Simulation summary

CaScHf2N4 [R-3m], (01-18) surface / DFT (r2SCAN) / surface energy σ 1.35 J m-2
La2S3 [I-42d] / r2SCAN+rVV10 / area-weighted mean surface energy from the Wulff construction 0.89 J m-2 / percentage area of the main crystallographic form in the equilibrium habit 32 % / degree of flatness of the equilibrium particle shape 1.03 / elongation of the Wulff polyhedron 1 / ECS sphericity 0.97 / ΔEf (5 nm particle) -2.348 eV atom⁻¹
Ni3V2O8 [P21/c] / r2SCAN+U / atomic volume 11.3 Å^3/atom; vs lab value: Ni3V2O8 (Cmce): volume 10.65 Å³/atom (diffraction)
FeIr4 [I4/m], (231) face / DFT (r2SCAN) / surface energy σ 2.72 J m-2
CsNb18C9O6 [P-31m] / DFT (r2SCAN) / E_form -1.21 eV atom⁻¹
Ca4Al6O13 [I-43m], start: r²SCAN / G0W0@r2SCAN / smallest vertical quasi-particle gap at the G₀W₀ level with an r²SCAN reference 6.75 eV / Eg,dir − Eg (G0W0 on r2SCAN) 0.00 eV
HgZr4N3 [R-3m] / DFT (r2SCAN) / atomic volume 14.6 Å^3/atom
Na2HfTe3 [C2/m] / r2SCAN+rVV10 / atomic volume 29.2 Å^3/atom
Sc3BO6 [Pnma], (021) surface / DFT (r2SCAN) / ionization energy 7.08 eV
Co3BeSi2 [Cmmm], (131) face / DFT (r2SCAN) / electron work function 5.05 eV
CsRbAgNbS4 [C2/c], (010) face, against: InP / band alignment (HSE06, as a correction to r2SCAN+rVV10) (remark: about 0.4 eV more on a face of like energy) / HSE06 valence band offset (hole barrier) from InP at the most stable surface -0.54 eV / lower of the HSE06 electron and hole injection barriers from InP -0.54 eV
V7Mn6Fe2 [P2/m], (100) face / DFT (r2SCAN) / surface energy σ 2.26 J m-2